First-principles data

HgZnMgTe3 (Imm2), -2% isotropic strain within the (001) plane by PBE0@PBE => calculated band gap Eg 2.14 eV
ordered BaHf0.5Zr0.5O3 (P4/mmm), constrained to the Sr2HfZrO6 lattice by HSE06@PBE => calculated band gap Eg 5.26 eV
ordered W0.5Mo0.5S2 (P-6m2), uniaxially strained by +2% along [11-20] by HSE06@PBE => calculated band gap Eg 1.39 eV [measured: unstrained W0.5Mo0.5S2 (alloy, P63/mmc): band gap = 1.4 eV (photoluminescence at ambient conditions)]
B5AlN6 (R3), +2% uniaxial strain along [0001] by GW (G0W0@PBEsol) => calculated band gap Eg 6.72 eV
AgLi3 (I4/mmm) by DFT-r2SCAN => calculated band gap Eg 0.00 eV
NbLiO3 (P4/mbm) by DFT-PBEsol => calculated band gap Eg 1.74 eV [measured: NbLiO3 (R3c): optical gap = 3.8 eV (single crystal, onset of fundamental absorption, approximate)]
Bi2ZnSr2 (Ibam), uniaxially strained by -1.2% along [001] by DFT-PBE => calculated band gap Eg 0.00 eV
ZrMoS4 (P-6m2) by GFN1-xTB (tight binding) (remark: doubtful: it relaxed to a cell whose proportions differ from the given one's by over 8%) => calculated band gap Eg 0.44 eV
L10 GaTi by DFT-r2SCAN => calculated band gap Eg 0.00 eV
Hf2ZrTiO8 (P-42m), +0.75% biaxial strain in the (001) plane by DFT-HSE06 => calculated band gap Eg 5.16 eV
BiCuCl4 (Cmmm) by DFT-HSE06 => calculated band gap Eg 2.19 eV
Cd2AgAu (Fm-3m) by DFT-PBE => calculated band gap Eg 0.00 eV
GaVS2Se2 (Pm), +1.2% shear strain between [001] and [010] by DFT (LDA) => calculated band gap Eg 0.00 eV
ordered W0.25Mo0.75S2 (P-6m2), constrained to the WMo3Se8 lattice by DFT (LDA) => calculated band gap Eg 0.41 eV
BaSr2Sn3O6 (C2), -1.2% biaxial strain in the (001) plane by HSE03 => calculated band gap Eg 0.56 eV
Pb2HfSnO6 (P4/mmm), at 5 GPa by DFT-PBEsol => calculated band gap Eg 2.46 eV
Ta2NbV3N6 (P-6), +1% biaxial strain in the (0001) plane by vdW-DF-C09 => calculated band gap Eg 0.00 eV
MnSO4 (Cmcm), ferromagnetically ordered by HSEsol => calculated band gap Eg 4.87 eV
SnRbCsF6 (P3m1) by PBE0 => calculated band gap Eg 8.57 eV
Ni4YCsAs4 (C2/m) by DFT (LDA) => calculated band gap Eg 0.00 eV
WSSe, nanosheet by HSE06@PBE => calculated band gap Eg 2.13 eV
ordered Rb0.5K0.5CaF3 (Fm-3m) by HSE06@PBE => calculated band gap Eg 8.56 eV
Ga4Cu3Ba (P4/mmm) by DFT-r2SCAN => calculated band gap Eg 0.00 eV
ordered AgCl0.6I0.4 (Immm), +1% isotropic strain within the (001) plane by DFT-PBE => calculated band gap Eg 1.01 eV